Simulation summary

TiPt₃Cu₂ (Cmmm, No. 65) / DFT-r2SCAN / formation energy -0.62 eV/atom
In₆AlSb₇ (R3, No. 146) / SevenNet-0+D3(BJ) (machine-learned potential) / volume 34.2 Å³/atom
beta-PbO (Pbcm, No. 57) / HSE06+BSE / refractive index at 589 nm with excitons 2.826; vs measured: refractive index = 2.51 (massicot, at 589 nm)
TiMoRu₂ (P4/mmm, No. 123), +1.6% biaxial (100) strain at constant perpendicular cell length / TPSS / mean Fermi velocity 4.214 10⁵ m/s
Ba₂VO₃H (Immm, No. 71), at a pressure of 6 GPa / r²SCAN+rVV10 / volume 14.0 Å³/atom
CO (F4̄3m, No. 216) / rev-vdW-DF2 / density 2.267 g/cm³ / mean distance to the nearest neighbour 1.882 Å / lattice constant a 4.346 Å / shortest distance from C to another atom 1.882 Å; vs measured: CO (solid): density = 0.929 g/cm³ (65 K)
Ba₃SnHf₂O₉ (P4/mmm, No. 123), at a pressure of 1.5 GPa / CHGNet 0.3.0 (machine-learned potential) / volume 14.7 Å³/atom
Ti2TaNi (P4/mmm) / MS1 (remark: doubtful: it includes the strain energy of another functional's geometry) / formation energy -0.18 eV/atom
HfMnAu₆ (C2/m, No. 12) / DFT-r2SCAN / density 16.76 g/cm³ / mean distance to the nearest neighbour 2.879 Å / lattice constant a 9.067 Å / lattice constant b 4.172 Å / lattice constant c 8.380 Å / β of the conventional cell 117.8 °
Cd6S2Se3Te (Cm) / GW (G₀W₀@r²SCAN) / computed band gap 1.30 eV
ZrHf₄Co (P4/mmm, No. 123) / DFT-PBEsol / formation energy -0.12 eV/atom
Y₅CoLi₄ (P4/mmm, No. 123) / DFT-r2SCAN / density 3.582 g/cm³ / mean distance to the nearest neighbour 3.144 Å / lattice constant a 3.581 Å / lattice constant c 19.20 Å / mean distance from the Li site to its first shell of neighbours 3.346 Å
TlSrF₃ (Pm3̄m, No. 221) / MS1 / onset of strong absorption (10 per μm) 4.974 eV / reflectance at 589 nm 6.474 % / refractive index at 589 nm 1.683 / extinction coefficient at 589 nm 0.000 / refractive index at 193 nm 1.739 / extinction coefficient at 193 nm 0.877
AuAs3O8 (C2/m) / HSE03 / computed band gap 1.58 eV
ordered Ta₀.₇₅Nb₀.₂₅Ru (I4/mmm, No. 139), [110] axis strained by +1.6%, remaining dimensions unchanged / DFT-r2SCAN / mean distance to the nearest neighbour 2.725 Å / shortest distance from Ta to its first shell of neighbours 2.686 Å / longest distance from Ta to its first shell of neighbours 3.411 Å
ordered La₂GeS₀.₅Se₀.₅ (Cmmm, No. 65), at a pressure of 2 GPa / DFT-r2SCAN / longest distance from La to its first shell of neighbours 3.080 Å / change in volume -2.825 %
SrCu₃O₄ (P4/mmm, No. 123) / DFT-r2SCAN (remark: doubtful) / spin polarisation near the Fermi level 17.27 %
Mn13Co2 (C2/m), at 5 GPa / DFT-r2SCAN (remark: doubtful) / volume 12.4 Å³/atom
Pb₇S₅Se₂ (R3̄m, No. 166), at a pressure of 6 GPa / DFT-HSE06 / computed band gap 0.43 eV
Sc₂TiGe (Cmcm, No. 63), in the TiNb₂Ge lattice / WC / net magnetic moment 0.57 μB/atom
MgSiO₃ ilmenite, (112̄0)-plane biaxial strain: -3% / DFT-r2SCAN / volume 8.4 Å³/atom; vs measured: unstrained MgSiO3 (R-3): volume = 8.75 Å³/atom (diffraction)
LaSnO₂Br (Fmm2, No. 42) / N12 / mean electron effective mass 2.71 m_e
Pb₂ZnGe₂O₇ (P4̄2₁m, No. 113) / DFT-r2SCAN / volume 15.3 Å³/atom
Ba₂GaAgO₄ (P4/mmm, No. 123), in the Ba₂ScAgO₄ lattice / HSEsol / computed smallest direct gap 2.445 eV